## Li$_{2}$FeTe$_{2}$ (P$\bar{4}$m2, tetragonal), collinear AFM, moments changing sign from one (001) plane to the next
r²SCAN results
net magnetic moment: 0.00 μB/atom

## CoPt$_{2}$Ni (P3m1, trigonal), biaxially strained by +3% in the (0001) plane
PBEsol results
net magnetic moment: 0.83 μB/atom

## NaFeO2 (C2/m), +2.4% biaxial strain in the (100) plane
PBE results
net magnetic moment: 0.00 μB/atom
measured: unstrained NaFeO2 (R-3m): saturation moment per atom = 1.25 μB (in a saturating field, pulsed-field magnetization to 25 T)

## Ru$_{3}$Co$_{2}$ (P$\bar{3}$m1, trigonal)
LDA (VWN) results
net magnetic moment: 0.37 μB/atom

## VCuBr$_{2}$F (P2/m, monoclinic), pressurized to 5 GPa
r²SCAN results
net magnetic moment: 0.60 μB/atom

## Nd$_{2}$BiO$_{2}$ (I4/mmm, tetragonal)
PBEsol results
net magnetic moment: 1.23 μB/atom

## CuZrWO$_{6}$ (P4$_{2}$nm, tetragonal)
HSE06 results
net magnetic moment: 0.11 μB/atom

## HfTaTi$_{2}$O$_{8}$ (Pmmm, orthorhombic), biaxially strained by +1% in the (001) plane
r²SCAN results
remark: doubtful: the run may have ended in a false, metastable or unconverged electronic or spin state
net magnetic moment: 0.06 μB/atom

## NiAs-type CrSb
r²SCAN results
net magnetic moment: 1.50 μB/atom

## C14 Laves phase TiFe$_{2}$, under biaxial strain of -4.5% in the (0001) plane, other dimensions fixed
PBEsol results
net magnetic moment: 0.24 μB/atom

## MnFe$_{2}$CoNi$_{8}$ (Pmmm, orthorhombic)
PBE results
net magnetic moment: 1.26 μB/atom

## NaTiNBr (R3m, rhombohedral), biaxially strained by +1.5% in the (0001) plane
AM05 results
net magnetic moment: 0.25 μB/atom